Within r2SCAN+rVV10, YAg2BiSe4 [Imma] is found to have a D_calc of 7.11 g/cc, an energy above the lowest-energy combination of other phases of 28 meV per atom and a cohesive energy Ec of 3.86 eV atom⁻¹.

Within r²SCAN, NiFeTe2 [P-3m1] is found to have a D_calc of 7.61 g/cc, a cohesive energy Ec of 3.47 eV atom⁻¹ and a DOS at the Fermi level of 0.801 per eV per atom.

Within r²SCAN, MnCo3P2 [Pmn2_1] is found to have a heat of formation of -0.5 eV atom⁻¹.

MgCo5Al4 [C2/m] was studied in r²SCAN, where its heat of formation equals -0.4 eV atom⁻¹.

Within r²SCAN, half-Heusler LiAlGe is found to have a B0 of 62 GPa.

Within r²SCAN, V6ReSi [Pm-3] is found to have a magnetic moment per atom of 0.0 μB/atom.

Within r2SCAN+U, SrMn4O5 [C2] is found to have a calculated band gap of 1.1 eV.

Li3TaO4 [Pmn21] was studied in HSE, where its calculated minimum direct band gap equals 7.21 eV. In the lab, Li3TaO4 (alloy, Fm-3m) shows a smallest direct gap of 4.95 eV (diffuse reflectance).

Within r²SCAN, ordered PtSe0.5S0.5 [P-4m2] is found to have a calculated band gap of 0.5 eV.

Na3Sc3Zr2Se10 [C2/m] was studied in r2SCAN+rVV10, where its magnetic moment per atom equals 0.0 μB/atom.

Within r²SCAN, CuMn2S3 [Cmc2_1] is found to have a D_calc of 3.78 g/cc, a cohesive energy Ec of 4.01 eV atom⁻¹ and a DOS at the Fermi level of 0.447 per eV per atom.

Bi3Ga2Te3Cl9 [P3m1] was studied in r2SCAN+D4, where its magnetic moment per atom equals 0.0 μB/atom.

Within r²SCAN, LaLuF6 [P1] is found to have a D_calc of 7.17 g/cc and a cohesive energy Ec of 6.10 eV atom⁻¹.

Within r²SCAN, SrNi2Si4 [I4/mmm] is found to have a magnetic moment per atom of 0.0 μB/atom.

Ca2Hf5O12 [P-1] was studied in GGA-PBE, where its calculated minimum direct band gap equals 4.07 eV.

KNiCrF6 [F-43m] (transition: Curie) was studied in r2SCAN+U fit to orders, where its mean-field TC from exchange constants fitted to the energies of magnetic configurations equals 141 K, its paramagnetic Curie temperature θp by total-energy mapping of magnetic orders equals 130 K, its spin-wave bandwidth (total-energy mapping method) equals 62 meV and its spin-wave stiffness constant from a fit to the energies of magnetic configurations equals 68 meV Å².